{"compound": "delta-tungsten mononitride", "system": "(11-20)-oriented surface, thickness t = 8.6 Å", "expt.": "WN (phase not stated): work function = 5 eV", "method": "r2SCAN", "E_vac − EF [eV]": 4.51}
{"compound": "trigonal silicon carbide (SiC)", "space_group": "P3m1", "expt.": "SiC (4H polytype, P63mc): band gap = 3.26 eV", "method": "revPBE", "calculated widest band gap in the vicinity of the Fermi level [eV]": 1.775, "calculated occupied-unoccupied gap [eV]": 1.775}
{"compound": "tetragonal MnFeNi₂", "space_group": "I-4m2", "system": "(100)-oriented surface, thickness t = 3.6 Å", "method": "PBEsol", "density of states within about 0.2 eV of the Fermi energy [states/eV per atom]": 1.056, "spin polarization P close to the Fermi level [%]": -61.77, "largest single-site spin moment (m_max) [μ_B]": 4.073}
{"compound": "hexagonal TiMoN₂", "space_group": "P-6m2", "system": "(11-20)-oriented surface, thickness t = 4.3 Å", "method": "LDA", "E_vac − EF [eV]": 4.24}
{"compound": "tetragonal Pt₆ZnSn", "space_group": "P4/mmm", "system": "Ga incorporated on the Zn sublattice, on 1 of 4 sublattice sites", "method": "PBE", "density of states within about 0.4 eV of the Fermi energy [states/eV per atom]": 0.614}
{"compound": "tetragonal CuAgBr₂", "space_group": "P-4m2", "method": "PBE0", "calculated band gap [eV]": 2.03}
{"compound": "monoclinic iridium ditelluride (IrTe₂)", "space_group": "C2/m", "system": "(010)-oriented surface, thickness t = 4.0 Å", "method": "PBEsol", "average distance from each atom to its closest neighbor [angstrom]": 2.526, "height difference between the highest and lowest nuclei in the film [angstrom]": 2.941, "minimum interatomic distance [angstrom]": 2.520}
{"compound": "monoclinic Na₄ZrCO₆", "space_group": "C2", "system": "(100)-oriented surface, thickness t = 14.0 Å", "method": "PBE", "E_surf [J/m2]": 0.45}
{"compound": "zinc-blende gallium(III) phosphide", "space_group": "F-43m", "system": "neutral Ga-site vacancy, 32-atom supercell, P-rich conditions", "method": "PBE", "remark": "doubtful: it includes the strain energy of another functional's geometry", "defect formation energy [eV]": 3.22}
{"compound": "Heusler VMn2Al", "space_group": "Fm-3m", "system": "(110) surface, 8.1 Å film", "method": "r2SCAN", "remark": "doubtful", "density of states within about 0.2 eV of the Fermi energy [states/eV per atom]": 0.566, "spin polarization P close to the Fermi level [%]": -2.77, "largest single-site spin moment (m_max) [μ_B]": 3.214}
{"compound": "NiSn₃O₄", "system": "2D form", "method": "PBE", "enthalpy of formation [eV per atom]": -1.09}
{"compound": "CdGeSe2", "space_group": "R3m", "system": "sheet, 1 layer", "method": "HSE06@PBE", "calculated Eg^dir [eV]": 0.856}
{"compound": "monoclinic ordered Hg₀.₄Zn₀.₆S₀.₄Te₀.₆", "space_group": "Cm", "system": "Cu incorporated on the Zn sublattice (site 1 of 3), on 1 of 9 sublattice sites", "method": "LDA", "remark": "doubtful", "cell spin magnetic moment [μ_B]": 0.001, "largest single-site spin moment (m_max) [μ_B]": 0.000}
{"compound": "monoclinic SnGeSiN₄", "space_group": "Pm", "system": "Bi incorporated on the Si sublattice (site 2 of 2), on 1 of 4 sublattice sites", "method": "PBE+D3(BJ)", "remark": "doubtful", "cell spin magnetic moment [μ_B]": 0.500, "largest single-site spin moment (m_max) [μ_B]": 0.124}
{"compound": "Pb4S2SeTe", "space_group": "R3m", "method": "PET-OMAD-S (machine-learned potential)", "volume per atom [Å3/atom]": 28.2}
{"compound": "hexagonal YGa₂", "space_group": "P6/mmm", "system": "(11-20)-oriented surface, thickness t = 8.5 Å", "method": "r2SCAN", "density of states within about 0.2 eV of the Fermi energy [states/eV per atom]": 0.645}